DFT results

WCrFeAl (F-43m, #216) by GGA-PBEsol -> mean atomic volume 12.6 Å3/atom
BaSr2CaSb2O (I4mm, #107) by HSE -> mean atomic volume 31.3 Å3/atom
Fe4Si3Ge5 (C2, #5) by r²SCAN -> mean atomic volume 15.7 Å3/atom
CaPdRhGeP (C2) by MACE-MPA-0 (machine-learned potential) -> mean atomic volume 17.5 Å3/atom
tetragonal potassium niobium oxide by MACE-MPA-0 (machine-learned potential) -> mean atomic volume 13.7 Å3/atom; vs observed: volume = 12.98 Å³/atom (diffraction)
Pd2Ag7 (P-31m) by r²SCAN -> mean atomic volume 16.6 Å3/atom
RbIn3 (I-4m2, #119) by GGA-PBEsol -> mean atomic volume 34.2 Å3/atom
Cd2STe (Cm) by Stillinger-Weber (force field) -> mean atomic volume 29.1 Å3/atom
Zr2Ti3VN8 (Cm, #8) by r2SCAN+D3(BJ) -> mean atomic volume 10.1 Å3/atom
tetragonal cerium dicarbide (I4/mmm, #139) by GGA-PBEsol -> mean atomic volume 14.3 Å3/atom; vs observed: volume = 16.21 Å³/atom (diffraction)
Sc6Mn3Al2GaC3 (C2/m, #12) by r²SCAN -> mean atomic volume 15.2 Å3/atom
RbBiF6 (R-3) by r²SCAN -> mean atomic volume 16.7 Å3/atom; vs observed: volume = 16.93 Å³/atom (diffraction)